Computed values

Task: estimate the r²SCAN result for Na3WCl6 in P-31c.
Answer: largest atomic moment 1.83 μB, magnetisation 0.00 T and lead of parallel spins over the best other order -1 meV per magnetic atom

Task: estimate the GGA-PBE result for cubic AcN in No. 225.
Answer: volume 21.3 Å³/atom

Task: estimate the HSEsol result for rhombohedral NaAcS2 in No. 166.
Answer: theoretical band gap 3.56 eV

Task: estimate the r²SCAN result for tetragonal Fe4BeB in No. 124.
Answer: volume 9.7 Å³/atom

Task: estimate the HSE06 result for rhombohedral La3SbSe3 in No. 161.
Answer: theoretical band gap 1.01 eV

In the lab, K2TeCl6 (Fm-3m) shows a volume of 28.96 Å³/atom (diffraction).
Task: estimate the r2SCAN+rVV10 result for cubic K2TeCl6 in No. 225.
Answer: volume 28.1 Å³/atom

Q: What does r2SCAN+rVV10 give for tetragonal Li8Sb2Se in No. 139?
A: The density is 3.25 g/cm³, the energy above competing phases is 25 meV/atom and the cohesive energy is 2.83 eV/atom.

Q: What does HSE06 give for tetragonal LiMn2AgAs2 in No. 129?
A: The volume is 19.4 Å³/atom.

Task: estimate the r2SCAN+rVV10 result for monoclinic CsTaSe5 in No. 4.
Answer: volume 31.9 Å³/atom

Task: estimate the GGA-PBE result for orthorhombic Mn4Pt5Ga in No. 38.
Answer: density 14.25 g/cm³, energy above competing phases 128 meV/atom, cohesive energy 4.97 eV/atom and states at Fermi level 0.47 per eV per atom

Q: What does r2SCAN+U give for LiMn4O5 in P2?
A: The formation energy is -1.94 eV/atom.

Q: What does r2SCAN+U give for rhombohedral CoMn(BO3)2 in No. 148?
A: The magnetic moment is 0.00 μB/atom.